Within GW (G0W0 from PBEsol), cubic lanthanum aluminum oxide [Pm-3m] is found to have a calculated band gap of 4.80 eV. Experiment gives LaAlO3 (R-3c) a band gap of 5.6 eV (single crystal, optical measurement).
Within LDA, Zr3CN [R3c] ((10-10)-plane biaxial strain: -1%) is found to have a calculated band gap of 0.00 eV.
Within GLLB-SC, Ca2SrTi3O9 [Amm2] is found to have a calculated band gap of 4.24 eV.
NaLi2CuO2 [I4mm] ((001)-plane biaxial strain: -1.5%) was studied in PBEsol, where its calculated band gap equals 2.42 eV.
HfO2 (hafnium dioxide) [P4_2/mnm] (with the lattice vectors of RuO2) was studied in HSE06, where its calculated band gap equals 6.28 eV. Experimentally, HfO2 (phase not stated) has a band gap of 5.6 eV (approximate, gate dielectric).
Within HSE06@PBE, LuYAl2O6 [R32] ((0001)-plane biaxial strain: +2%) is found to have a calculated band gap of 6.68 eV.
Within PBE, a 2D slab of NbWReS6 (biaxially strained in plane by +3.6%) is found to have a calculated band gap of 0.61 eV.
Within HSE06@PBE, PbSrSb4O12 [P-31m] is found to have a calculated band gap of 3.69 eV.
Within r²SCAN0, Cu3TaAs2I2 [Cmm2] (at 6 GPa) is found to have a calculated band gap of 1.46 eV.
A 2D slab of Hf2PtSnS8 was studied in r2SCAN, where its calculated band gap equals 1.25 eV.
SrPbHf2O6 [I-42m] was studied in vdW-DF2, where its calculated band gap equals 3.62 eV.
Within HSE06@PBE, YAl3O6 [R3] is found to have a calculated band gap of 6.93 eV.
MnAl2Te4 [Fmm2] was studied in PBEsol, where its calculated band gap equals 0.43 eV.
face-centered cubic wolfram was studied in r2SCAN, where its calculated band gap equals 0.00 eV. As measured, W (phase not stated) has a band gap of 0 eV (a metal, no gap).
Within PBE0@PBE, InGaAl2O6 [Cm] is found to have a calculated band gap of 5.21 eV.
Within HSE06@PBE, 1T-hafnium(IV) selenide (-1.5% biaxial (0001) strain at constant perpendicular cell length) is found to have a calculated band gap of 0.80 eV. In experiments on unstrained HfSe2 (P-3m1), the band gap is 1.13 eV.
Within MS2, GaP [P-6m2] is found to have a calculated band gap of 0.00 eV. Experimentally, GaP (F-43m) has a band gap of 2.24 eV (300 K).
Ga6P3As2Sb [Cm] ((010)-plane biaxial strain: +1%) was studied in BLYP+D3, where its calculated band gap equals 0.00 eV.
PdNi3 [C2/m] (under uniaxial strain of +2.4% in the [001] direction) was studied in PW91, where its calculated band gap equals 0.00 eV.
Within PBE, 3C-carborundum (+3.6% shear, axes [001] and [110]) is found to have a calculated band gap of 1.16 eV. Experiment gives unstrained SiC (3C, F-43m) a band gap of 2.3 eV (indirect).
HfSiO4 [R-3m] was studied in PBE0@PBE, where its calculated band gap equals 6.22 eV. As measured, HfSiO4 (amorphous) has a band gap of 6.0 eV.
Within HSE06@PBE, LaAgSeTe [R3m] (remark: doubtful: the cell's symmetry or starting geometry may have kept it from a lower structure) is found to have a calculated band gap of 2.41 eV.
Within PBEsol, α-quartz GeO2 [P3221] is found to have a calculated band gap of 3.16 eV. When it is measured, the band gap is 6.6 eV (hexagonal, quartz type).
MoSSe [P-6m2] was studied in HSE06, where its calculated band gap equals 1.08 eV. Experiment gives MoSSe (P3m1) an optical gap of 1.78 eV (film, 1 layer, 0 K, photoluminescence of the neutral exciton).
Within PBE0@PBE, GeSiN2O [Cc] ((100)-plane biaxial strain: +1%) is found to have a calculated band gap of 5.83 eV.
Within HSE06@PBE, ordered W0.75Mo0.25O3 [Amm2] (under uniaxial strain of -1% in the [100] direction) is found to have a calculated band gap of 1.99 eV.
CsH2PO4 [P21/m] was studied in LAK, where its calculated band gap equals 5.75 eV.
Within HSE06, Ga2Al2As3Sb [Pm] is found to have a calculated band gap of 1.35 eV.
delafossite CuRhO2 [R-3m] was studied in optB88-vdW, where its calculated band gap equals 0.68 eV. Measurements on it find a band gap of 1.9 eV (3-layer polytype, powder, absorption edge in diffuse reflectance).
Within HSE06@PBE, RbPF6 [R-3] is found to have a calculated band gap of 9.98 eV.
Within LDA, B2 AuZn (+3% shear, axes [001] and [110]) is found to have a calculated band gap of 0.00 eV. Experiment gives unstrained AuZn (CsCl type, Pm-3m) a band gap of 0 eV (a metal, no gap).
Within PBE, a 2D slab of BiSbSe3 (biaxially strained in plane by -1.2%) is found to have a calculated band gap of 0.75 eV.